{"compound": "Sc2MnNbO7", "space_group": "Cm", "method": "TPSS", "maximum site-projected spin moment [μ_B]": 3.458}
{"compound": "LiC2HO2", "space_group": "P-1", "system": "under uniaxial strain of +3% in the [100] direction", "method": "r²SCAN", "total (electronic + ionic) dielectric constant": 4.4}
{"compound": "ordered Cd0.4Zn0.6S0.6Se0.4", "space_group": "Imm2", "system": "(010) plane strained biaxially by +3%, remaining dimensions unchanged", "method": "r²SCAN", "total (electronic + ionic) dielectric constant": 10.3}
{"compound": "ordered Mg0.25Zn0.75S0.5Se0.5", "space_group": "R3m", "method": "CAM-B3LYP+SOC", "cell volume per atom [A^3/atom]": 22.2}
{"compound": "Sr2TeI2", "space_group": "R-3m", "method": "r2SCAN+rVV10", "a-axis length [Å]": 4.727, "c-axis length [Å]": 32.46, "crystallographic density D_x [g/cm³]": 4.415, "average distance from each atom to its closest neighbor [Å]": 3.288}
{"compound": "Al2NP", "space_group": "Pmn2_1", "system": "under biaxial strain of +3% in the (001) plane", "method": "HSE", "theoretical direct gap E_g,dir [eV]": 1.009}
{"compound": "Mg2Zn3S4Se", "space_group": "R3m", "method": "PET-OMAD-S (machine-learned potential)", "remark": "without LO-TO splitting", "ω_max(Γ) [cm^-1]": 385}
{"compound": "Mg2SCl2", "space_group": "R-3m", "method": "r2SCAN+D3(BJ)", "remark": "doubtful", "hole effective mass m_h* harmonically averaged over directions [m0]": 0.694}
{"compound": "Cs2Na2OI2", "space_group": "I4/mmm", "method": "r²SCAN", "formation energy from the elements [eV atom⁻¹]": -1.52}
{"compound": "TlGaCl5F", "space_group": "P1", "method": "r²SCAN", "cell volume per atom [A^3/atom]": 22.4}
{"compound": "Ta3CrMo2", "space_group": "P4/mmm", "system": "using the Ta3WMo2 cell parameters", "method": "PET-OMat-S (machine-learned potential)", "remark": "without LO-TO splitting", "ω_max(Γ) [cm^-1]": 235}
{"compound": "Ba2RuRhSi2", "space_group": "P-4m2", "method": "HSE", "remark": "doubtful: it relaxed to a cell whose proportions differ from the given one's by over 8%", "formation energy from the elements [eV atom⁻¹]": -0.80}
{"compound": "Pt2CoAl3", "space_group": "P4/mmm", "system": "under uniaxial strain of -1.5% in the [110] direction", "method": "r²SCAN", "remark": "without LO-TO splitting", "ω_max(Γ) [cm^-1]": 364}
{"compound": "TiMoSSe3", "space_group": "P3m1", "method": "DFT-LDA", "electronic density of states near the Fermi level (within about 0.2 eV) [states/eV per atom]": 0.309, "polycrystalline shear modulus in the Voigt-Reuss-Hill approximation [GPa]": 26.75, "isotropic Young's modulus in the Voigt–Reuss–Hill (VRH) scheme [GPa]": 68.57, "second-order elastic constant C11 [GPa]": 167.7, "second-order elastic constant C12 [GPa]": 52.45, "second-order elastic constant C13 [GPa]": 17.26}
{"compound": "Li2HfZn3", "space_group": "P4/mmm", "method": "HISS", "cell volume per atom [A^3/atom]": 15.9}
{"compound": "MgSc2CSn", "space_group": "P4/mmm", "method": "GGA-PBEsol", "second-order elastic constant C33 [GPa]": 183.7, "second-order elastic constant C44 [GPa]": 79.88, "Drude ħω_p (rms average over x, y and z) [eV]": 1.963, "basal-plane Drude plasma energy ħω_p [eV]": 1.806, "ħω_p,c [eV]": 2.244, "direction-averaged resistivity scaling figure of merit (ρ_0λ) [10⁻¹⁶ Ω m²]": 65.04}
{"compound": "Sr2CaMg6N6", "space_group": "P-31m", "method": "DFT-LDA", "remark": "doubtful: it includes the strain energy of another functional's geometry", "formation energy from the elements [eV atom⁻¹]": -1.03}
{"compound": "TiNbMoCu", "space_group": "F-43m", "method": "SevenNet-l3i5 (machine-learned potential)", "incompressibility [GPa]": 159}
{"compound": "B3 BeTe", "method": "r²SCAN", "a-axis length [Å]": 5.663, "crystallographic density D_x [g/cm³]": 4.998, "average distance from each atom to its closest neighbor [Å]": 2.452, "shortest bond length from Te to its first coordination sphere [Å]": 2.452, "longest Te bond length in the first coordination shell [Å]": 2.452, "measured": "a = 5.59 Å (zincblende), density = 5.09 g/cm³"}
{"compound": "SO2", "space_group": "P2_1", "system": "3 GPa", "method": "rVV10", "frequency of the lowest Γ-point optical mode (negative values denote imaginary frequencies) [cm^-1]": 80.44}
{"compound": "Cu2Ga2SeTe3", "space_group": "C2", "system": "-3.6% biaxial strain in the (001) plane", "method": "PET-OMat-S (machine-learned potential)", "strain energy [meV/atom]": 18.11, "direction-averaged in-plane stress σ_ip (positive for tension) [GPa]": -3.057}
{"compound": "GdScO2", "space_group": "R-3m", "system": "8 GPa", "method": "r²SCAN", "net magnetization [μ_B/atom]": 1.75}
{"compound": "ordered GeS0.5Te0.5", "space_group": "R3m", "system": "2 GPa", "method": "DFT-LDA", "remark": "without LO-TO splitting", "ω_max(Γ) [cm^-1]": 214}
{"compound": "ScTiAu2", "space_group": "Pmma", "method": "rMS-RPBEl", "remark": "doubtful: it includes the strain energy of another functional's geometry", "formation energy from the elements [eV atom⁻¹]": -0.67}
{"compound": "ZrAgGa", "space_group": "Amm2", "method": "HSE03", "electronic density of states near the Fermi level (within about 0.4 eV) [states/eV per atom]": 0.525}
{"compound": "Al2Ga2SnSb2Te", "space_group": "C2", "method": "r2SCAN+rVV10", "remark": "doubtful: it includes the strain energy of another functional's geometry", "formation energy from the elements [eV atom⁻¹]": -0.18}
{"compound": "Pb2HgSeTe2", "space_group": "Imm2", "method": "r2SCAN+rVV10", "formation energy from the elements [eV atom⁻¹]": -0.35}
{"compound": "PdPbF6", "space_group": "R-3", "method": "HSE", "remark": "doubtful: it relaxed to a cell whose proportions differ from the given one's by over 8%; without LO-TO splitting", "ω_max(Γ) [cm^-1]": 576}
{"compound": "ordered Ba0.5Ca0.5VNiSb2", "space_group": "C222", "method": "vdW-DF", "theoretical E_g [eV]": 0.00}
{"compound": "loellingite FeAs2", "method": "PBEsol+DMFT", "largest lasting magnetic moment of any d shell in the paramagnetic regime [μ_B]": 0.302, "largest instantaneous d-shell moment m_inst [μ_B]": 1.653}
{"compound": "ordered Ga0.75Al0.25Sb", "space_group": "Amm2", "system": "under uniaxial strain of +1.2% in the [001] direction", "method": "SOGGA", "cell volume per atom [A^3/atom]": 28.5}
{"compound": "CoPt3", "space_group": "Pm-3m", "method": "optB86b-vdW+SOC", "net magnetization [μ_B/atom]": 0.68, "measured": "saturation moment per atom = 0.61 μB"}